Compound  Symmetry  Theory  Result  experimental value
rhombohedral Y3N2  R-3m, No. 166  r2SCAN+D4  intermediate principal plasma energy normalized to the largest 1; solar absorptance of a flat surface 61 %  -
Li3Cd2SiAs  P-4m2  r2SCAN  volume per atom 18.2 Å^3/atom  -
rhombohedral calcium zirconate  R-3c, No. 167  r2SCAN+rVV10  E_f -3.61 eV atom⁻¹  CaZrO3 (Pnma): formation enthalpy = -1767 kJ/mol (298 K, Kubaschewski's thermochemical tables)
orthorhombic Hf3Be2C4 (100)  Pnnm, No. 58  r2SCAN  E_surf 2.12 J/m^2  -
hexagonal Al5C3N  P63/mmc, No. 194  HSE06  lattice thermal conductivity along the a axis at 300 K from the Boltzmann transport equation with HSE06 17.93 W/mK; bb component of the lattice thermal conductivity tensor at 300 K (BTE with HSE06 force constants) 17.93 W/mK; c-axis κl at T = 300 K obtained by solving the BTE at the HSE06 level 16.36 W/mK; thermal-conductivity-weighted median phonon mean free path at 300 K from HSE06 BTE calculations 33.1 nm; orientation-averaged phonon thermal conductivity at 300 K excluding phonon-isotope scattering (BTE with the HSE06 hybrid functional) 17.47 W/mK; relative contribution of four-phonon processes to the scattering of heat-carrying modes at 300 K, from the Boltzmann transport equation with HSE06 4.4 %  -
hexagonal molybdenum dioxide  P63/mmc, No. 194  r2SCAN+D4  E_f -2.06 eV atom⁻¹  MoO2 (P21/c): formation enthalpy = -139.5 kcal/mol (298 K)
orthorhombic Sc4GaO  Cmcm, No. 63  r2SCAN  electrical resistivity of a square nanowire 8 nm wide at 300 K (r2SCAN, with any SOC correction) 103.6 μΩ cm; Drude relaxation time at 300 K (r2SCAN, with any spin-orbit correction) 8.9 fs; Ziman resistivity ρe-ph at T = 77 K (r²SCAN plus SOC correction, if any) 16.55 μΩ cm; ħω_p (r2SCAN, incl. any SOC correction) 2.36 eV; phonon-limited TCR at 300 K 0.368 % per K; r2SCAN electrical resistivity anisotropy ratio (max/min, including any SOC correction) 1.85  -
InS  I4/mmm  r2SCAN+rVV10  magnetic moment per atom 0.00 μB/atom  -